DFT results

According to r2SCAN, NpCuPO in P4/nmm has a ΔH$_f$ of -1.9 eV atom⁻¹. At the PBE level, Tm$_4$Nb$_2$O$_{11}$ in P$\bar{1}$ shows a ΔH$_f$ of -3.3 eV atom⁻¹. At the HSEsol level, RbLuHfO$_4$ in Pmma shows a ΔH$_f$ of -3.2 eV atom⁻¹. According to r2SCAN+U, BaMnIrO$_6$ in Ima2 has a ΔH$_f$ of -1.7 eV atom⁻¹. According to PBE, Co$_5$H$_3$ in C2/m has a ΔH$_f$ of 0.0 eV atom⁻¹. According to r2SCAN, C15 HfCo2 in Fd-3m has a ΔH$_f$ of -0.3 eV atom⁻¹. As measured, it has a formation enthalpy of -118.2 kJ/mol, or -0.4084 eV/atom (298 K, direct synthesis calorimetry). At the r2SCAN+U level, Sr$_2$Co$_2$O$_5$ in P4/nbm shows a ΔH$_f$ of -2.1 eV atom⁻¹. At the PBE level, Rb$_2$ZnSiO$_4$ in Pc shows a ΔH$_f$ of -2.1 eV atom⁻¹. According to r2SCANh, AcO(NO$_3$) in Pmmn has a ΔH$_f$ of -1.8 eV atom⁻¹. According to r2SCAN, Co₂RhCl₆ in Pnnm has a ΔH$_f$ of -0.8 eV atom⁻¹. At the r2SCAN+rVV10 level, RbKNaSb in F$\bar{4}$3m shows a ΔH$_f$ of -0.6 eV atom⁻¹. According to r2SCAN+U, Ni$_2$(PO$_4$)Cl in I4$_1$/amd has a ΔH$_f$ of -1.7 eV atom⁻¹. At the r2SCAN+U+rVV10 level, Rb2LiCrF5 in I4/mmm shows a ΔH$_f$ of -3.0 eV atom⁻¹. At the r2SCAN level, CuZn$_2$GaSe$_4$ in I$\bar{4}$ shows a ΔH$_f$ of -0.7 eV atom⁻¹. According to r2SCAN, LiCuP$_2$O$_6$ in C2/c has a ΔH$_f$ of -2.1 eV atom⁻¹. According to HSEsol, LiSrBi in Pnma has a ΔH$_f$ of -1.0 eV atom⁻¹.